Computed values

| Formula | Symmetry | Method | Pressure dependence ∂ν_i/∂P of the highest-frequency vibration [cm-1/GPa] | Mode Grüneisen parameter γ(ω_max) | Minimum mode Grüneisen parameter for frequencies at or above 50 cm-1 | Bulk modulus [GPa] | observed |
|---|---|---|---|---|---|---|---|
| Al2Si2Y | P-3m1 | DFT (r2SCAN) | 6.4 | 1.41 | 1.14 | 84 | - |
| C2GaHf3 | P63/mmc | DFT (r2SCAN) | 3.9 | 1.07 | 0.9 | 169 | - |
| t-zirconium dioxide | - | DFT (r2SCAN) | 5.0 | 1.42 | -1.71 | 182 | ZrO2 (P21/c): bulk modulus = 159 GPa (powder, 298 K, synchrotron X-ray diffraction under hydrostatic pressure) |
| BaGa2Se2Te2 | Cccm | r2SCAN+rVV10 | 4.2 | 0.45 | -0.2 | 28 | - |
| wurtzite-stannite Ag2HgSe4Sn | - | r2SCAN+rVV10 | 6.0 | 1.24 | -0.4 | 49 | - |
| CdGa4Sb4Se | R3m | r2SCAN+rVV10 | 5.3 | 1.20 | 0.9 | 55 | - |
| C5Ti6 | C2/m | DFT (r2SCAN) | 3.0 | 0.90 | 0.9 | 215 | - |
| MoO2Zn | R-3m | r2SCAN+U | 6.4 | 1.25 | -1.9 | 103 | - |